First-principles data

orthorhombic ZnSb (Pbca)
functional: optB86b-vdW
isotropic shear modulus: 29.4 GPa
E_iso: 74.0 GPa
polycrystalline Poisson's ratio ν: 0.259
second-order elastic constant C11: 86.2 GPa
second-order elastic constant C12: 32.1 GPa
second-order elastic constant C13: 32.3 GPa
measured: shear modulus = 30.6 GPa (polycrystal, 295 K, from ultrasonic speeds and density), Young's modulus = 80.6 GPa (single crystal, 300 K, Hill average of ultrasonic elastic constants), Poisson's ratio = 0.253 (single crystal, 300 K, Hill average of ultrasonic elastic constants)

MgAl2O4 spinel (Fd-3m)
functional: RPBE
isotropic shear modulus: 94.3 GPa
E_iso: 239 GPa
polycrystalline Poisson's ratio ν: 0.268
second-order elastic constant C11: 243 GPa
second-order elastic constant C12: 136 GPa
second-order elastic constant C13: 136 GPa
measured: shear modulus = 106 GPa (294 K, impulse excitation of vibration), Young's modulus = 260 GPa (spinel, typical, dense ceramic), Poisson's ratio = 0.27 (spinel, 293 K), C11 = 281.3 GPa (293 K, resonant sphere technique), C12 = 155.4 GPa (cubic, single crystal, 298 K)

rhombohedral KAl3(SO4)2(OH)6 (R-3m)
functional: DFT (PBE)
isotropic shear modulus: 42.4 GPa
E_iso: 99.4 GPa
polycrystalline Poisson's ratio ν: 0.172
second-order elastic constant C11: 162 GPa
second-order elastic constant C12: 39.6 GPa
second-order elastic constant C13: 16.9 GPa

zircon-type yttrium chromate(V)
functional: HSE06 hybrid DFT
isotropic shear modulus: 51.5 GPa
E_iso: 137 GPa
polycrystalline Poisson's ratio ν: 0.329
second-order elastic constant C11: 220 GPa
second-order elastic constant C12: 57.2 GPa
second-order elastic constant C13: 89.1 GPa

karrooite (magnesium dititanate)
functional: DFT (PBEsol)
isotropic shear modulus: 74.2 GPa
E_iso: 195 GPa
polycrystalline Poisson's ratio ν: 0.311
second-order elastic constant C11: 318 GPa
second-order elastic constant C12: 154 GPa
second-order elastic constant C13: 108 GPa
measured: Young's modulus = 250 GPa (298 K)

brownmillerite-type Sr2Co2O5 (Ima2)
functional: r2SCAN+D4
isotropic shear modulus: 47.5 GPa
E_iso: 124 GPa
polycrystalline Poisson's ratio ν: 0.311
second-order elastic constant C11: 153 GPa
second-order elastic constant C12: 91.2 GPa
second-order elastic constant C13: 74.9 GPa

δ-vanadium nitride
functional: PBE0
isotropic shear modulus: 198 GPa
E_iso: 476 GPa
polycrystalline Poisson's ratio ν: 0.205
second-order elastic constant C11: 646 GPa
second-order elastic constant C12: 80.5 GPa
second-order elastic constant C13: 80.5 GPa
measured: shear modulus = 159 GPa (isotropic average), Young's modulus = 357 GPa (NaCl type); VN (Fm-3m): Poisson's ratio = 0.256 (film, VRH average of measured elastic constants), C11 = 533 GPa (film, line-focus acoustic microscopy), C12 = 135 GPa (film, line-focus acoustic microscopy)

Sr(NO3)2 (Pa-3)
functional: revTPSS
isotropic shear modulus: 12.4 GPa
E_iso: 32.7 GPa
polycrystalline Poisson's ratio ν: 0.320
second-order elastic constant C11: 40.7 GPa
second-order elastic constant C12: 25.1 GPa
second-order elastic constant C13: 25.1 GPa
measured: shear modulus = 13.8 GPa (298 K, Hill average of single-crystal elastic constants), Young's modulus = 36 GPa (298 K, Hill average of single-crystal elastic constants), Poisson's ratio = 0.347 (293 K, Hill average of single-crystal elastic constants), C11 = 42.81 GPa (298 K), C12 = 29.21 GPa (cubic, single crystal, 293 K)

α-NbO2 (I41/a)
functional: r2SCAN+rVV10
isotropic shear modulus: 90.6 GPa
E_iso: 242 GPa
polycrystalline Poisson's ratio ν: 0.334
second-order elastic constant C11: 408 GPa
second-order elastic constant C12: 123 GPa
second-order elastic constant C13: 182 GPa
measured: shear modulus = 97.19 GPa (tetragonal, 296 K, Hill average from single-crystal constants, ultrasonic pulse), Poisson's ratio = 0.319 (tetragonal, 296 K, Hill average from single-crystal constants, ultrasonic pulse), C11 = 433 GPa (295 K, ultrasonic velocities), C12 = 93 GPa (295 K, ultrasonic velocities), C13 = 171 GPa (low-temperature phase (distorted rutile), single crystal, low temperature)

tongbaite (chrome carbide)
functional: r2SCAN+rVV10
isotropic shear modulus: 170 GPa
E_iso: 414 GPa
polycrystalline Poisson's ratio ν: 0.216
second-order elastic constant C11: 358 GPa
second-order elastic constant C12: 149 GPa
second-order elastic constant C13: 154 GPa
measured: shear modulus = 182 GPa (polycrystal, ultrasonic interferometry), Young's modulus = 400 GPa (orthorhombic, approximate value), Poisson's ratio = 0.28

NdPO4 (P21/c)
functional: r2SCAN+D3
isotropic shear modulus: 64.3 GPa
E_iso: 166 GPa
polycrystalline Poisson's ratio ν: 0.288
second-order elastic constant C11: 280 GPa
second-order elastic constant C12: 73.6 GPa
second-order elastic constant C13: 76.5 GPa
measured: shear modulus = 63 GPa (polycrystal), Young's modulus = 164 GPa (polycrystal)

rock-salt YSb (Fm-3m)
functional: r2SCANh
isotropic shear modulus: 41.9 GPa
E_iso: 103 GPa
polycrystalline Poisson's ratio ν: 0.233
second-order elastic constant C11: 154 GPa
second-order elastic constant C12: 20.0 GPa
second-order elastic constant C13: 20.0 GPa

hcp Zn (P63/mmc)
functional: r2SCAN+rVV10
isotropic shear modulus: 47.6 GPa
E_iso: 121 GPa
polycrystalline Poisson's ratio ν: 0.269
second-order elastic constant C11: 209 GPa
second-order elastic constant C12: 52.4 GPa
second-order elastic constant C13: 71.8 GPa
measured: shear modulus = 41.9 GPa (hexagonal), Young's modulus = 97 GPa (hcp, commercial purity), Poisson's ratio = 0.249 (hcp, polycrystal, 293 K), C11 = 161 GPa (hexagonal, single crystal, 298 K, adiabatic), C12 = 34.2 GPa (single crystal, 298 K, adiabatic), C13 = 50.1 GPa (single crystal, 298 K, adiabatic)

Nb4AlC3 MAX phase
functional: revPBE
isotropic shear modulus: 145 GPa
E_iso: 353 GPa
polycrystalline Poisson's ratio ν: 0.220
second-order elastic constant C11: 416 GPa
second-order elastic constant C12: 119 GPa
second-order elastic constant C13: 123 GPa
measured: shear modulus = 127 GPa, Young's modulus = 306 GPa, Poisson's ratio = 0.2 (413 MAX phase)

tetragonal terbium tetraboride (TbB4) (P4/mbm)
functional: r2SCAN meta-GGA
isotropic shear modulus: 153 GPa
E_iso: 360 GPa
polycrystalline Poisson's ratio ν: 0.178
second-order elastic constant C11: 464 GPa
second-order elastic constant C12: 76.1 GPa
second-order elastic constant C33: 457 GPa

rutile-type manganese(II) fluoride
functional: RPBE
isotropic shear modulus: 26.3 GPa
E_iso: 70.3 GPa
polycrystalline Poisson's ratio ν: 0.338
second-order elastic constant C11: 84.8 GPa
second-order elastic constant C12: 60.4 GPa
second-order elastic constant C13: 58.8 GPa
measured: shear modulus = 29.99 GPa (rutile, 293 K, Hill average of single-crystal constants, pulse ultrasonic), Poisson's ratio = 0.343 (rutile, 298 K, Hill average from single-crystal elastic constants, resonance), C11 = 103 GPa (rutile, single crystal, ultrasonic light diffraction), C12 = 79.7 GPa (295 K, average of earlier room-temperature measurements), C13 = 71 GPa (rutile, single crystal, resonance frequency)